{"compound": "Hf3SSe5", "space_group": "Cm", "system": "atomically thin sheet, 2L", "method": "HSE06@PBE", "calculated energy gap [eV]": 1.3}
{"compound": "ordered W0.5Mo0.5O3", "space_group": "Pmc21", "system": "atomically thin sheet, 1L", "method": "HSE06@PBE", "remark": "doubtful", "EA [eV]": 6.5}
{"compound": "MoN", "space_group": "P3m1", "method": "GGA-PBEsol", "a [Å]": 2.846, "lattice constant c [Å]": 2.827}
{"compound": "ordered In0.5Ga0.5S", "space_group": "Pmn21", "system": "neutral missing S atom (next to 3 In), 32-site supercell", "method": "HSE06@PBE", "remark": "doubtful", "calculated largest gap near E_F [eV]": 1.203, "calculated ε(lowest unoccupied) − ε(highest occupied) [eV]": 1.203}
{"compound": "cuprite (copper(I) oxide)", "system": "(1 1 1) facet, thickness t = 7.3 Å", "method": "GGA-PBEsol", "IP [eV]": 4.9, "experimental value": "ionisation energy 5.78 eV ((111) face, 90 K, 6 eV laser photoemission)"}
{"compound": "ordered Ga0.75Al0.25N", "space_group": "Pm", "method": "GFN1-xTB (tight binding)", "volume per atom [A^3/atom]": 13}
{"compound": "zinc-blende Si0.5Ge0.5", "method": "GGA-PBE", "K_0 [GPa]": 74}
{"compound": "Al2BiLaO6(1 0 0)", "space_group": "I-42m", "system": "thickness t = 5.4 Å", "method": "GGA-PBE", "average distance from each atom to its closest neighbor [Å]": 1.925, "film thickness measured between the outermost atomic centers [Å]": 4.455, "minimum nearest-neighbour distance [Å]": 1.770}